Calculated properties

Task: estimate the r2SCAN result for Li2GaScO4 in I-4.
Answer: mean electron effective mass 0.54 electron masses

Task: estimate the HSE06 result for Ba2SrAg in P4mm.
Answer: bulk modulus 13 GPa

Task: estimate the PBEsol result for GaAgGeSe₄ in I4̄ (remark: doubtful).
Answer: mean electronic relative permittivity 9.717 and long-wavelength refractive index (mean over directions) 3.117

Task: estimate the HSE06 result for SnMg₂SiP₄ in I4̄.
Answer: calculated smallest direct gap 2.329 eV

Task: estimate the PBEsol result for ordered Ca₀.₈Ba₀.₂Te in I4/mmm.
Answer: formation energy -1.64 eV per atom

Task: estimate the HSE06 result for SnTaNbO6 in Cm (-1% biaxial strain in the (001) plane).
Answer: lattice constant a 9.850 Å, lattice constant b 3.800 Å, lattice constant c 7.790 Å, density 6.011 g/cm³, mean distance to the nearest neighbour 1.890 Å and shortest distance from Sn to its first shell of neighbours 2.148 Å

Task: estimate the PBEsol result for PdAuZn in I4mm.
Answer: elastic constant C13 161.4 GPa, elastic constant C33 169.7 GPa, elastic constant C44 72.79 GPa, Drude plasma energy (mean over directions) 6.983 eV, Drude plasma energy (in the basal plane) 6.575 eV and Drude plasma energy (along c) 7.735 eV

Task: estimate the TM result for CaZrN2 in R-3m (at 4 GPa).
Answer: calculated smallest direct gap 1.070 eV

Task: estimate the r2SCAN result for InCa₂ in I4/mmm.
Answer: volume 33.3 Å³ per atom
Experiment gives InCa2 (Pnma) a volume of 32.53 Å³/atom (diffraction).

Task: estimate the HSE06 result for Ta2Si3C5 in P3m1.
Answer: formation energy 0.01 eV per atom

Task: estimate the PBEsol result for ordered Sn₀.₁Si₀.₉ in Imm2.
Answer: volume 21.2 Å³ per atom

Q: What does HSE06 give for V₃O₄ in I4/mmm (remark: doubtful)?
A: The net magnetic moment is 0.38 μB per atom.